Calculated properties

Formula	Space group	System	measured	Method	Remark	Computed smallest valence-to-conduction band gap at the same k-point [eV]
monoclinic K₂MgHfO₄ (potassium magnesium hafnium oxide)	C2/m	+2% uniaxial strain along [001]	-	revPBE	-	4.057
NaCl-type CsF	-	+2% biaxial strain in the (001) plane	-	HSE06@PBE	-	7.606
monoclinic GaAl₅P₆ (gallium aluminum phosphide)	Cm	+2% biaxial strain in the (100) plane	-	PBE0@PBE	-	3.097
WMoSSe3	Cm	-	-	GFN1-xTB (tight binding)	-	1.488
wurtzite MgS	P6₃mc	-	-	HSE06@PBE	-	4.364
BiSbTe₃	-	freestanding sheet, +0.75% biaxial strain in its plane	-	HSE06@PBE	-	1.385
trigonal Cd₆S₃Te₂Se	P31m	-	-	HSEsol	-	1.039
monoclinic MgSc₆HfO₁₂ (magnesium scandium hafnium oxide)	C2	-	-	GGA-PBE	-	4.029
monoclinic Mg₂GeSiN₄	Pc	+1.6% uniaxial strain along [100]	-	HSE06@PBE	-	4.900
orthorhombic InGa₂AlSb₄ (indium gallium aluminum antimonide)	Pmm2	-	-	GGA-PBEsol	doubtful: the gap is so narrow that the bands may be crossed or inverted	0.140
CuPt-ordered In₀.₅Ga₀.₅As	-	+3.6% biaxial strain in the (0001) plane, other dimensions held	unstrained In0.5Ga0.5As (alloy, F-43m): band gap 0.75 eV	GGA-PBEsol	doubtful: the gap is so narrow that the bands may be crossed or inverted	0.088
ZrSiC2	R3m	+1.6% uniaxial strain along [0001]	-	HSE06@PBE	-	1.774
Cd4S2SeTe	Cm	-1.5% uniaxial strain along [010]	-	GGA-PBEsol	-	0.295
Mg2PBr	R3m	-	-	PBE0@PBE	-	1.882
cubic KNbO₃	-	-	-	GW (G0W0 from LDA)	-	3.318
α-Sn₂P₂O₇	-	-1.5% biaxial strain in the (001) plane	-	GGA-PBEsol	-	3.175
corundum-type Ga₂O₃	-	at 1.5 GPa	Ga2O3 (α (corundum), R-3c) at ambient pressure: smallest direct gap 5.3 eV	HSE06@PBE	-	4.314
cubic ZnS	-	+3% shear strain between [110] and [001]	ZnS (sphalerite, F-43m): band gap 3.8 eV (p-type)	GW (G0W0 from LDA)	-	3.297
cubic perovskite PbTiO₃	-	started as Pmmm	-	GGA-PBE	-	1.650
monoclinic In₃Cu₅O₄ (indium copper oxide)	Pm	at 1.5 GPa	-	GGA-PBE	doubtful: the gap is so narrow that the bands may be crossed or inverted	0.154
c-HfO₂	-	-	HfO2 (monoclinic, P21/c): smallest direct gap 5.61 eV (powder, 300 K, diffuse reflectance)	GW (G0W0 from PBE)	-	5.439
orthorhombic ordered ZnSe₀.₂Te₀.₈	Imm2	+2.25% biaxial strain in the (001) plane, other dimensions held	-	GGA-PBE	-	0.886
Sn2HfZrO6	P4/mmm	-	-	WC	-	1.706
alpha-Li₃AlH₆	-	+3% uniaxial strain along [0001]	-	HSE06@PBE	-	4.824